Simulation summary

According to MS2, CoGa2O4 [Imma] has a spin magnetic moment of Co of 2.50 μ_B.

At the vdW-DF3-opt2 level, corundum-type Ti2O3 [R-3c] shows a longitudinal sound speed of 8.63 km/s, a transverse elastic wave velocity of 4.38 km/s and a Debye characteristic temperature of 671 K. In the lab, it shows a longitudinal speed of sound of 8.523 km/s (α-Al2O3 type, 300 K, Hill average of single-crystal constants, ultrasonic pulse), a transverse speed of sound of 4.543 km/s (α-Al2O3 type, 296 K, Hill average of single-crystal constants, ultrasonic pulse) and a Debye temperature of 674 K (corundum, calorimetric).

At the MACE-MPA-0 (a learned potential that was trained on PBE), at its own relaxed structure and not DFT's level, alpha-P4S3 shows a volume per atom of 31 Å³/atom. In the lab, it shows a volume of 24.29 Å³/atom (diffraction).

According to revPBE+D3, calcite-type CMgO3 has an ε_∞ of 2.76.

At the optB88-vdW level, wurtzite-derived BeN2Si shows a c33 of 517 GPa, a c44 of 158 GPa and a c66 of 186 GPa.

At the DFT-PBEsol level, GaGd4S9Sb [Aea2] shows an enthalpy of formation of -1.6 eV atom⁻¹.

At the optB86b-vdW level, NbF5 [C2/m] shows a lattice parameter along the a axis of 9.543 Å, a cell parameter along the b axis of 14.392 Å, a c lattice constant of 5.021 Å and a unit cell parameter beta of 97.66 degrees. Experimentally, it has a = 9.627, b = 14.456, c = 5.128 Å (293 K, powder XRD, on the paper's own axes).

At the revTPSS level, CsCl-type RuZr shows a lattice parameter along the a axis of 3.242 Å. As measured, it has a = 3.25 Å (diffraction).

According to hybrid DFT (HSE06), B2Fe2O5 [P-1] has a calculated smallest direct gap of 3.64 eV. In experiments on it, the band gap is 3.6 eV (absorption edge from diffuse reflectance).

According to optB86b-vdW, As2Cd4I3 [Pa-3] has a calculated smallest direct gap of 1.32 eV.

At the revPBE+D3 level, zinc-blende CdSe [F-43m] shows a B_0 of 51 GPa. When CdSe (wurtzite, P63mc) is measured, the bulk modulus is 53 GPa.

According to BEEF-vdW, alpha-MnMoO4 (remark: in its own antiferromagnetic order) has a net magnetic moment μ of 0.0 μ_B/atom.